Calculated properties

At the r2SCAN+rVV10 level, Ca2CoO3 (space group Immm, orthorhombic) shows a largest single-site spin moment (m_max) of 0.922 Bohr magnetons.
When unstrained Al2Si4O11 (P-1) is measured, the volume is 13.06 Å³/atom (diffraction). According to rVV10, dehydroxylated pyrophyllite (Al2Si4O11) (-1.5% uniaxial deformation along [010]) has a volume of 13.1 Å^3/atom.
According to GGA-PBEsol, IrSi2 (space group I4/mcm) has a lowest q = 0 optical phonon frequency ν_opt (minus sign if imaginary) of 89.55 cm⁻¹.
At the HLE16 level, CsY2TlTe4 (space group P-6m2, hexagonal) shows a calculated minimum direct energy gap of 2.317 eV.
According to rVV10, Ti3Sn2S5Se5 (space group P3m1, trigonal) (under 8 GPa pressure) (remark: without LO-TO splitting) has a highest Γ-point phonon frequency of 358 cm⁻¹.
At the WC level, Rb2AgTlI4 (space group P2/m, monoclinic) (remark: doubtful) shows an orientationally averaged effective hole mass (harmonic average) of 1.367 m0.
According to r²SCAN, BaCaAuAs (space group F-43m, cubic) has an orientationally averaged effective hole mass (harmonic average) of 0.267 m0.
According to GGA-PBEsol, Ca2Cu4Te3Se (space group Cm, monoclinic) (remark: without LO-TO splitting) has a highest Γ-point phonon frequency of 205 cm⁻¹.
At the PET-OMat-S (machine-learned potential) level, TiPSe (space group Immm, orthorhombic) (remark: without LO-TO splitting) shows a highest Γ-point phonon frequency of 341 cm⁻¹.
According to PET-OMat-S (machine-learned potential), Na2YScS4 (space group P-3m1, trigonal) has a K0 of 48 GPa.
According to WC, Co2Si (dicobalt silicide) (space group Fm-3m, cubic) ((001) biaxial strain, ε = -1%) has a magnetic moment of 0.10 μ_B/atom.
According to HSE12s, SrMg3Ga (space group Cmcm, orthorhombic) has a calculated E_gap of 0.00 eV.
According to AM05, ZrRuCu2 (space group P4/mmm, tetragonal) has a N(E) within ~0.2 eV of EF of 0.221 states/eV per atom and a Fermi-surface average of vF of 4.167 10⁵ m/s.
At the GGA-PBEsol level, In4NPAs2 (space group R3m, rhombohedral) (+2% uniaxial deformation along [1-100]) shows a N(E) within ~0.2 eV of EF of 0.094 states/eV per atom, an E_strained − E_unstrained of 1.847 meV atom⁻¹ and a uniaxial stress (+ tensile, − compressive) of 1.268 GPa.
At the HISS level, HfNi (space group P4/nmm, tetragonal) shows a lowest q = 0 optical phonon frequency ν_opt (minus sign if imaginary) of 87.94 cm⁻¹.
At the HISS+SOC level, Ti2NbAu (space group Fm-3m, cubic) shows a N(E) within ~0.2 eV of EF of 0.269 states/eV per atom and a Fermi-surface average of vF of 2.845 10⁵ m/s.